Computed values

BLYP gives kesterite CZGeS an atomic volume of 20.4 Å^3/atom. BLYP gives spinel trinickel tetrasulfide an atomic volume of 16.1 Å^3/atom. As measured, Ni3S4 (Fd-3m) has a volume of 15.10 Å³/atom (diffraction). B3LYP predicts that triclinic niobium(V) iodide (P-1) (remark: it relaxed far from the starting structure) has an atomic volume of 148.0 Å^3/atom. When it is measured, the volume is 37.95 Å³/atom (diffraction). HSE gives YB4 (P4/mbm) an atomic volume of 10.0 Å^3/atom. Measurements on it find a volume of 10.16 Å³/atom (diffraction). vdW-DF3-opt2 predicts that monoclinic Pr2Te4O11 (C2/c) has an atomic volume of 15.3 Å^3/atom. Measurements on Pr2Te4O11 (C2/c) find a volume of 14.89 Å³/atom (diffraction). HSEsol predicts that alpha-CdSO4 (Pmn21) has an atomic volume of 12.1 Å^3/atom. In experiments on it, the volume is 12.12 Å³/atom (diffraction). r2SCAN-L predicts that orthorhombic trichromium dicarbide (Pnma) has an atomic volume of 8.7 Å^3/atom. In the lab, it shows a volume of 8.98 Å³/atom (diffraction). r2SCAN+rVV10 gives Cr7C3 (Pnma) an atomic volume of 9.2 Å^3/atom. When it is measured, the volume is 9.63 Å³/atom (diffraction). AM05 predicts that orthorhombic sodium ferrite (Pna2_1) has an atomic volume of 13.5 Å^3/atom. In experiments on it, the volume is 13.60 Å³/atom (diffraction). HSEsol predicts that C15 ScNi2 has an atomic volume of 13.1 Å^3/atom. Experiment gives it a volume of 13.84 Å³/atom (diffraction). LDA gives gamma-dinickel orthosilicate an atomic volume of 8.9 Å^3/atom. When it is measured, the volume is 9.30 Å³/atom (293 K, diffraction). rVV10 gives hexagonal chromium disilicide an atomic volume of 12.0 Å^3/atom. As measured, it has a volume of 12.02 Å³/atom (diffraction). RPBE gives cubic perovskite barium zirconium oxide an atomic volume of 15.5 Å^3/atom. Experimentally, BaZrO3 (Pm-3m) has a volume of 14.73 Å³/atom (diffraction). revPBE predicts that spinel cadmium dichromium tetraoxide has an atomic volume of 11.9 Å^3/atom. Experiment gives CdCr2O4 (Fd-3m) a volume of 11.34 Å³/atom (diffraction). GGA-PBE gives rutile nickelous fluoride an atomic volume of 11.5 Å^3/atom. Measurements on NiF2 (P42/mnm) find a volume of 11.11 Å³/atom (diffraction). vdW-DF2 gives triclinic Cs2In2(Te4O10)(TeO3)2 (P-1) an atomic volume of 19.5 Å^3/atom. In the lab, it shows a volume of 17.95 Å³/atom (298 K, diffraction). MS2 predicts that HoPO4 (I41/amd) has an atomic volume of 11.7 Å^3/atom. Experimentally, it has a volume of 11.86 Å³/atom (diffraction). vdW-DF-cx gives hexagonal Lu5In3 (P6_3/mcm) an atomic volume of 26.0 Å^3/atom. r2SCAN0 gives orthorhombic trimagnesium diborate (Pnnm) an atomic volume of 9.1 Å^3/atom. In the lab, it shows a volume of 9.29 Å³/atom (diffraction). GGA-PBE predicts that orthorhombic potassium cyanide (Pmmn) has an atomic volume of 23.6 Å^3/atom. vdW-DF-cx gives TmZn (Pm-3m) an atomic volume of 20.8 Å^3/atom. Measurements on it find a volume of 21.70 Å³/atom (diffraction). GGA-PBEsol gives cubic Laves phase TmPt2 an atomic volume of 17.9 Å^3/atom. Experiment gives it a volume of 17.97 Å³/atom (diffraction). RPBE gives orthorhombic PbFeO(BO3) (Pnma) an atomic volume of 14.1 Å^3/atom. Experimentally, PbFeO(BO3) (Pnma) has a volume of 12.43 Å³/atom (diffraction). r2SCAN0 gives theta-copper dialuminide (I4/mcm) an atomic volume of 14.4 Å^3/atom. When CuAl2 (I4/mcm) is measured, the volume is 14.96 Å³/atom (diffraction).